Computed values

crystal, space group, system, method, remark, result, measured
PbF₂, R3̄m, "O incorporated on the F sublattice, -3% biaxial strain in the (111) plane, 1/16 doping", DFT (LDA), -, calculated maximum gap around the Fermi energy 3.344 eV; calculated energy of the lowest unoccupied state relative to the highest occupied state 0.000 eV, "undoped PbF2 (Fm-3m): band gap = 5.84 eV (298 K, reflectance)"
AlInCdO₄, Imma, -, mBJ, -, calculated maximum gap around the Fermi energy 3.275 eV; calculated energy of the lowest unoccupied state relative to the highest occupied state 3.275 eV, -
wurtzite AlAs, P6₃mc, "Si incorporated on the As sublattice, site fraction 1/24", DFT-r2SCAN, -, calculated maximum gap around the Fermi energy 1.994 eV; calculated energy of the lowest unoccupied state relative to the highest occupied state 0.000 eV, undoped AlAs (F-43m): band gap = 2.16 eV (298 K)
Zn₅MgO₆, Cm, "neutral missing Zn atom (site 4 of 5), cell size N_atoms = 24", HSEsol, -, calculated maximum gap around the Fermi energy 1.670 eV; calculated energy of the lowest unoccupied state relative to the highest occupied state 0.000 eV; total magnetic moment per cell 2 μB; maximum site-projected spin moment 0.495 μB, -
Ge2SSe, -, "neutral S vacancy in a sheet, 32-atom cell", DFT (LDA), -, calculated maximum gap around the Fermi energy 0.549 eV; calculated energy of the lowest unoccupied state relative to the highest occupied state 0.549 eV, -
Pb2ScTaO6, Amm2, -, SCAN, -, calculated maximum gap around the Fermi energy 3.152 eV; calculated energy of the lowest unoccupied state relative to the highest occupied state 3.152 eV, -
SnHfS₄, P2₁, "Sb incorporated on the S sublattice (site 4 of 4), site fraction 1/16", DFT-PBE, doubtful, calculated maximum gap around the Fermi energy 0.321 eV, -
theta-Al2O3, C2/m, "neutral Al vacancy (6-fold site), 30-atom cell", DFT-PBEsol, -, calculated maximum gap around the Fermi energy 4.638 eV; calculated energy of the lowest unoccupied state relative to the highest occupied state 0.000 eV, "undoped Al2O3 (θ, C2/m): band gap = 7.4 eV"
InGaAlP3, P3m1, -, HSEsol, -, calculated maximum gap around the Fermi energy 1.793 eV; calculated energy of the lowest unoccupied state relative to the highest occupied state 1.793 eV, -
HgMgS₂, R3m, "N incorporated on the S sublattice (next to 1 Hg and 3 Mg), +1.5% (0001) biaxial strain ({111} of the parent cubic lattice), 25% N-doped", HSE06@PBE, -, calculated maximum gap around the Fermi energy 1.265 eV; calculated energy of the lowest unoccupied state relative to the highest occupied state 1.265 eV; total magnetic moment per cell 1 μB, -
Ga4Se3S, P3m1, under -2.4% of biaxial strain in the (0001) plane, DFT (LDA), -, calculated maximum gap around the Fermi energy 1.240 eV; calculated energy of the lowest unoccupied state relative to the highest occupied state 1.240 eV, -
GeSi2N4, Pm, "Ce substituting for Si (site 3 of 4), 1 in 8", HSE06+D3(BJ), -, calculated maximum gap around the Fermi energy 3.059 eV; calculated energy of the lowest unoccupied state relative to the highest occupied state 3.059 eV, -
AgRbO, I4/mmm, "Co incorporated on the Ag sublattice, site fraction 1/12", DFT-PBEsol, -, calculated maximum gap around the Fermi energy 0.798 eV; calculated energy of the lowest unoccupied state relative to the highest occupied state 0.388 eV, -
Ba2ZrTiO6, P4mm, "N substituting for O (next to 1 Ti), 1 in 24", DFT-PBEsol, -, calculated maximum gap around the Fermi energy 1.788 eV; calculated energy of the lowest unoccupied state relative to the highest occupied state 0.000 eV, "undoped Ba2ZrTiO6 (alloy, Pm-3m): band gap = 3.3 eV (diffuse reflectance)"
ZrHf₂S₆, P3̄m1, -, optB88-vdW, -, calculated maximum gap around the Fermi energy 0.857 eV; calculated energy of the lowest unoccupied state relative to the highest occupied state 0.857 eV, -
Pb3ZrTi2O9, Pm, "neutral Zr-on-Ti antisite (5-fold site), 30-atom cell", vdW-DF-cx, -, calculated maximum gap around the Fermi energy 2.404 eV; calculated energy of the lowest unoccupied state relative to the highest occupied state 2.404 eV, -
Rh₃LiNa₂O₆, C2/m, -, PBE+rVV10L, -, calculated maximum gap around the Fermi energy 1.184 eV; calculated energy of the lowest unoccupied state relative to the highest occupied state 1.184 eV, -
ZnSc₂O₄, R3m, -, DFT-PBEsol, -, calculated maximum gap around the Fermi energy 2.763 eV; calculated energy of the lowest unoccupied state relative to the highest occupied state 2.763 eV, -
ZrHfS₃Se, P3m1, -, DFT-HSE06, -, calculated maximum gap around the Fermi energy 1.109 eV; calculated energy of the lowest unoccupied state relative to the highest occupied state 1.109 eV, -
anatase (TiO₂), -, "Nb incorporated on the Ti sublattice, site fraction 1/10", GFN1-xTB (tight binding), -, calculated maximum gap around the Fermi energy 1.718 eV; calculated energy of the lowest unoccupied state relative to the highest occupied state 0.000 eV, "undoped TiO2 (anatase, I41/amd): band gap = 3.2 eV"
Mo₂W₂Se₇Te, Pm, -, GFN1-xTB (tight binding), doubtful: it relaxed to a cell whose proportions differ from the given one's by over 8%, calculated maximum gap around the Fermi energy 0.933 eV; calculated energy of the lowest unoccupied state relative to the highest occupied state 0.933 eV, -
TiSiC₂, P1, "neutral missing Si atom (site 2 of 4), cell size N_atoms = 48", DFT-HSE06, "doubtful: the moment doesn't fit the electron count, so bands are partly filled on this k-mesh", calculated maximum gap around the Fermi energy 0.296 eV; calculated energy of the lowest unoccupied state relative to the highest occupied state 0.000 eV; total magnetic moment per cell 1 μB; maximum site-projected spin moment 0.387 μB, -
Al₅GaAs₄Sb₂, P1, "neutral Ga-on-Sb antisite defect (next to 3 Al and 1 Ga), cell size N_atoms = 24", SCAN, -, calculated maximum gap around the Fermi energy 0.251 eV; calculated energy of the lowest unoccupied state relative to the highest occupied state 0.000 eV, -
Ge₃Si₃N₈, P6̄, "Al incorporated on the Si sublattice, site fraction 1/6", DFT-PBE, -, calculated maximum gap around the Fermi energy 3.135 eV; calculated energy of the lowest unoccupied state relative to the highest occupied state 0.000 eV, -